LDA run on rhombohedral Al5P4As in R3m, (11-20) surface, slab thickness = 3.9 Å finished: ionization potential (IP) = 6.31 eV
LDA run on monoclinic HfZrS3Se in Cm, two-dimensional structure, 2 monolayers (remark: doubtful) finished: ionization potential (IP) = 6.00 eV
r²SCAN+rVV10 run on monoclinic ZrSeS2 in Pm, two-dimensional structure, 1-layer-thick film (remark: doubtful) finished: ionization potential (IP) = 5.99 eV
r2SCAN run on ilmenite-type ZnTiO3 in R-3, (0001) surface, slab thickness = 4.6 Å finished: ionization potential (IP) = 6.25 eV
rVV10 run on Sn in P63/mmc, (0001) surface, 7.7 Å film, hydrogen-capped finished: ionization potential (IP) = 4.85 eV
rev-vdW-DF2 run on orthorhombic TlI in Cmcm, two-dimensional structure, 1-layer-thick film finished: ionization potential (IP) = 5.38 eV [experiment: TlI (Cmcm): ionisation energy 5.6 eV (photoelectric emission)]
RPBE run on Sc2PCl2I, Br substituting for I in a sheet, 1 in 4 finished: ionization potential (IP) = 4.71 eV
PBE run on chalcopyrite ZnGeAs2 in I-42d, (110) surface, slab thickness = 6.1 Å finished: ionization potential (IP) = 5.02 eV
PBE+D3 run on monoclinic SnHgSe2 in Cm, two-dimensional structure, 2 monolayers finished: ionization potential (IP) = 5.39 eV
r²SCAN+rVV10 run on alpha-TiCl3, two-dimensional structure, 2 monolayers finished: ionization potential (IP) = 5.57 eV
PBE run on wurtzite ZnS in P63mc, (10-10) surface, 13.1 Å film finished: ionization potential (IP) = 5.94 eV [experiment: ZnS (phase not stated): ionisation energy 7.5 eV]
r2SCAN run on monoclinic ZrO2, (001) surface, slab thickness = 10.4 Å finished: ionization potential (IP) = 7.34 eV
HSE06@PBE run on orthorhombic NaLiO8Cl2 in Amm2, (010) surface, slab thickness = 10.2 Å finished: ionization potential (IP) = 9.00 eV
optB88-vdW run on α-SnO, two-dimensional structure, 3 monolayers finished: ionization potential (IP) = 4.46 eV [experiment: SnO (P4/nmm): ionisation energy 4.65 eV (film, p-type, measured in air, photoelectron spectroscopy in air)]
PBEsol run on CuPt-type InGaAs2, (11-20) surface, slab thickness = 8.4 Å finished: ionization potential (IP) = 5.00 eV
PBE run on Al2Ga3P5 in I-4m2, (100) surface, 5.8 Å film finished: ionization potential (IP) = 5.53 eV
HSE06 run on WMoSe4 in Pmmn, sheet, 2 layers finished: ionization potential (IP) = 5.42 eV
r2SCAN run on rhombohedral PbBrI in R3m, two-dimensional structure, 1-layer-thick film (remark: doubtful) finished: ionization potential (IP) = 7.09 eV
rSCAN run on rhombohedral NaBiS2 in R-3m, (11-20) surface, slab thickness = 8.1 Å finished: ionization potential (IP) = 5.00 eV
RPBE run on HfZrO4, (001) film, about 8 Å thick ({101} on the underlying tetragonal axes), with S for the outermost O finished: ionization potential (IP) = 6.77 eV
PBE run on ceria (CeO2) in Fm-3m, (111) surface, slab thickness = 6.3 Å finished: ionization potential (IP) = 6.24 eV [experiment: CeO2 (Fm-3m): ionisation energy 7.7 eV (film, (111) face, photoelectron spectroscopy)]
r²SCAN+rVV10 run on rhombohedral BiSbTe3 in R3m, two-dimensional structure, 2 monolayers (remark: doubtful) finished: ionization potential (IP) = 5.00 eV
HSE06@PBE run on monoclinic SnGeO4 in P21/c, (010) surface, slab thickness = 4.7 Å finished: ionization potential (IP) = 9.54 eV
PBEsol+D3 run on Bi2Se3 in Pnma, (100) surface, 5.8 Å film finished: ionization potential (IP) = 5.47 eV